Calculated properties

With PET-OMat-S (machine-learned potential), we obtain for neutral interstitial Cl (Cl_i) in K2NaMnCl6 [I4/m] (30-atom cell, from the pure elements) a formation energy of 0.73 eV. Calculations on a Hf dopant on a W site (Hf_W) in WRh3 [P63/mmc] (1 in 6) with DFT (r2SCAN) (remark: doubtful: the average over energy may be far from the value at the Fermi level itself, and can even change the other way) yield a density of states within about 0.4 eV of the Fermi level of 0.652 states/eV per atom. Calculations on an In dopant on a Ge site (In_Ge) (site 3 of 3) in K2Cu3Ge5O14 [P-1] (1 in 5) with HSEsol (remark: doubtful) yield a calculated widest gap near the Fermi level of 1.114 eV. Calculations on the (001) face of TaPd2 [I4/mmm] (16.7 Å film) with DFT-LDA (remark: doubtful: it includes the strain energy of another functional's geometry) yield a surface energy of 2.50 J/m². With DFT (r2SCAN), we obtain for the (100) face of YCo2P2 [P4/nmm] (3.9 Å film) a density of states within about 0.2 eV of the Fermi level of 0.528 states/eV per atom and a largest spin moment on one atom of 1.444 μB. With hybrid DFT (HSE06), we obtain for a neutral Ta vacancy (site 2 of 2) in Ta2MoAlN2 [P4/nmm] (48-atom cell, from the pure elements) (remark: doubtful: it includes the strain energy of another functional's geometry) a formation energy of -0.24 eV. Calculations on the (010) face of UReB4 [Cmmm] (9.3 Å film) with DFT (PBEsol) yield a work function of 3.21 eV. With HSEsol, we obtain for Pb3Se2Te [P2/m] a calculated smallest direct gap of 0.532 eV. With DFT (r2SCAN), we obtain for neutral interstitial B (B_i) in V5B2C [I4/mcm] (32-atom cell) a density of states within about 0.4 eV of the Fermi level of 0.371 states/eV per atom. With DFT (r2SCAN), we obtain for a P dopant on a C site (P_C) (next to 6 Zr) in Hf3Zr3C2N4 [P3m1] (1 in 6) a substitution energy of 1.23 eV. With DFT (r2SCAN), we obtain for a Cd dopant on a Mg site (Cd_Mg) (site 1 of 4) in Mg9In2Sn [P4/mmm] (1 in 36) a substitution energy of 0.18 eV. With DFT (PBEsol), we obtain for a Bi dopant on a Mn site (Bi_Mn) in InMnF3 [P-1] (1 in 6) (remark: not the ground state) a net spin moment of the cell of 24 μB and a largest spin moment on one atom of 4.258 μB. Calculations on B substituting for C in C [P6/mmm] (1 in 36) with rev-vdW-DF2 yield a substitution energy of 1.14 eV. With MACE-MPA-0+D3(BJ) (machine-learned potential), we obtain for a neutral Rb-site vacancy (V_Rb) in Rb2LiTiCl6 [P-3m1] (30-atom cell, from the pure elements) a formation energy of 2.97 eV. Calculations on the (100) face of BaCo2Ga5 [Immm] (4.0 Å film) with hybrid DFT (HSE06) yield a work function of 2.84 eV. With DFT (r2SCAN), we obtain for a neutral H interstitial in CaAg2IrF8 [P2/m] (36-atom cell, from the pure elements) (remark: doubtful) a formation energy of 1.53 eV. Calculations on CuSnSb [P3m1] with DFT (r2SCAN) (remark: without LO-TO splitting) yield a highest zone-center phonon frequency of 194 cm⁻¹. Calculations on Ba2RaAl3Si3H3 [R3] with hybrid DFT (HSE06) yield a calculated band gap of 1.27 eV. With DFT (r2SCAN), we obtain for a neutral Ta-site vacancy (V_Ta) in TaTi3C4 [Pm-3m] (32-atom cell, from the pure elements) a formation energy of 8.17 eV. With DFT-LDA, we obtain for the (100) surface of CdZn4S5 [Imm2] (5.8 Å film) a calculated band gap of 2.13 eV. As measured, CdZn4S5 (alloy, F-43m) has a band gap of 3.25 eV (film, 190 nm, optical absorption). With EAM (force field), we obtain for Pt2PdCu3 [P4/mmm] a lowest optical phonon at the zone centre (negative if imaginary) of 61.19 cm⁻¹. Calculations on a slab cut parallel to the (11-20) plane of RbTeF6 (about 8 Å thick (on the ordered crystal's own axes)) with DFT (r2SCAN) (remark: doubtful: the average over energy may be far from the value at the Fermi level itself, and can even change the other way) yield a density of states within about 0.2 eV of the Fermi level of 0.637 states/eV per atom. Calculations on a Ti dopant on an As site (Ti_As) in BaZrAs2O8 [P-3] (1 in 6) with r²SCAN+D3(BJ) yield a net spin moment of the cell of 1 μB and a largest spin moment on one atom of 0.486 μB. Calculations on a neutral Rh vacancy in RhPtNi2Ge2 [P4mm] (24-atom cell) with DFT (r2SCAN) yield a mean outward shift of the defect site's first shell of neighbours of -0.013 Å and a largest shift of a host atom of 0.076 Å.